DFT results

Within r2SCAN+rVV10, LiBO2 in P21/c is found to have an atomic volume of 8.9 A^3/atom. In experiments on it, the volume is 9.26 Å³/atom (diffraction).